Calculated properties

According to DFT-PBE, copper indium oxide (space group P4mm) has an energy of formation of -0.68 eV/atom.
According to DFT-PBEsol, InP (space group P63mc) (on the lattice of InAs) has a lowest optical phonon at the zone centre (negative if imaginary) of 55.43 cm⁻¹.
According to WC, the Cu-Ni compound Cu2Ni (space group I4/mmm) (remark: doubtful) has a density of states within about 0.2 eV of the Fermi level of 0.682 states/eV per atom.
At the PET-MAD-S 1.6+D3(BJ) (machine-learned potential) level, Sc2GaAl2N5 (scandium gallium aluminum nitride) (space group R-3m) shows an energy of formation of -1.55 eV/atom.
At the DFT (r2SCAN) level, the Ta-W compound TaW6 (space group C2/m) shows a volume of 16.2 Å³/atom.
At the DFT-PBEsol level, ZnIn2Se4 (space group Aem2) shows a longest distance from Se to its first shell of neighbours of 2.652 Å.
At the vdW-DF-cx level, SnZnTe2 (tin zinc telluride) (space group P4mm) shows a volume of 30.1 Å³/atom.
At the rSCAN level, Tl3SbO3 (space group R3m) shows a hole mass (harmonic mean over directions) of 0.915 m_e.
At the PET-OMAD-S (machine-learned potential) level, Ta3Nb2N5 (space group Amm2) (+1% biaxial strain in the (001) plane) shows an energy relative to the unstrained cell of 4.225 meV/atom and a mean in-plane stress, positive in tension of 6.406 GPa.
According to DFT-PBEsol, ordered In0.75Al0.25P (space group R3m) (ε_biax = +2% in the (0001) plane, all other strains zero) has a lowest optical phonon at the zone centre (negative if imaginary) of 46.53 cm⁻¹.
At the DFT-PBEsol level, Co3Pt2Cu3Al8 (space group Pmm2) shows a volume of 12.6 Å³/atom.
According to HSE06@PBE, SnSiO4 (space group Ima2) has a calculated smallest direct gap of 4.158 eV.
At the DFT-PBE level, orthorhombic tungsten diphosphide (under biaxial strain of -1.2% in the (001) plane) shows a volume of 14.7 Å³/atom. Measurements on unstrained WP2 (Cmc21) find a volume of 14.64 Å³/atom (diffraction).
According to DFT-PBE, PtNiGe2 (platinum nickel germanide) (space group P21/m) (under biaxial strain of +1% in the (001) plane) has a volume of 15.5 Å³/atom.
At the DFT (LDA) level, LuIn2GaO6 (space group R3) shows a mean electron mass of 0.26 m_e.
At the hybrid DFT (HSE06) level, a 2D form of CdGeSe2 shows a calculated smallest direct gap of 0.694 eV.
According to LAK, LiGaO2 (space group P4/mmm) (+0.8% uniaxial strain along [001]) has a hole mass (harmonic mean over directions) of 1.276 m_e, an energy relative to the unstrained cell of 0.575 meV/atom and a uniaxial stress, positive in tension of 4.109 GPa.
At the hybrid DFT (HSE06) level, FeSeS (space group Pmn21) (under biaxial strain of -2.4% in the (100) plane) shows a calculated band gap of 1.90 eV.
At the DFT (r2SCAN) level, NbMoCN (space group R3m) shows a density of states within about 0.2 eV of the Fermi level of 0.372 states/eV per atom and a mean Fermi velocity of 5.382 10⁵ m/s.
At the DFT (r2SCAN) level, NaLaZr2O6 (sodium lanthanum zirconium oxide) (space group Pmm2) (remark: doubtful) shows a hole mass (harmonic mean over directions) of 1.820 m_e.
At the DFT-PBEsol level, beta-elemental tin (under biaxial strain of +1% in the (001) plane) shows a strain normal to the (001) plane of -0.661 %.
According to DFT-PBE, ordered In0.8Al0.2P (space group Imm2) (under biaxial strain of -1.6% in the (100) plane) has a calculated band gap of 0.94 eV. In experiments on In0.8Al0.2P (P63mc), the band gap is 1.8 eV (nanostructure, 300 K, broad cathodoluminescence peak assigned to the shell).
At the DFT-PBE level, ScInGa2O6 (space group R3) (remark: doubtful) shows a hole mass (harmonic mean over directions) of 1.880 m_e.
According to DFT-PBE, NaYAsBr (space group R3m) has a volume of 28.0 Å³/atom.